Crystal & Symmetry & System & measured & Theory & Remark & Result \\
\hline
tetragonal PbTiO3 & P4mm & at 8 GPa & PbTiO3 (P4mm) at ambient pressure: volume = 12.67 Å³/atom (158 K, diffraction) & PBE & - & volume per atom 12.2 Å³ per atom \\
NiAl & P4/mmm & lattice fixed to that of NiZn & - & WC & - & net spin moment 0.00 μB/atom \\
YTiGa & P4/nmm & - & - & PET-OMat-S (machine-learned potential) & - & lowest zone-center optical phonon frequency (negative if imaginary) 92.58 1/cm \\
GaAl2N3 & P3m1 & (0001) biaxial strain, ε = -1% & GaAl2N3 (alloy, P63mc): band gap = 4.87 eV (film, optical transmittance and reflectance) & PBE & - & calculated bandgap 2.89 eV \\
PtCu3 & P-6m2 & - & PtCu3 (disordered fcc (A1), Fm-3m): resistivity = 1.8 μΩ cm (298 K, phonon part only, residual resistivity subtracted) & PBEsol & doubtful & room-temperature resistivity 3.2 μΩ-cm \\
zinc-blende InP & F-43m & - & band gap = 1.35 eV (300 K) & PBE+D3 & - & calculated bandgap 0.64 eV \\
In2AlP2As & I-4m2 & - & - & PBEsol & - & elastic stiffness coefficient c13 54.04 GPa; elastic stiffness coefficient c33 95.25 GPa; elastic stiffness coefficient c44 43.39 GPa; ν_H 0.291; H_V (empirical estimate) 5.044 GPa; aggregate compressional wave velocity V_P 5.047 km s⁻¹ \\
half-Heusler LiInGe & - & - & - & LDA & - & calculated bandgap 0.00 eV \\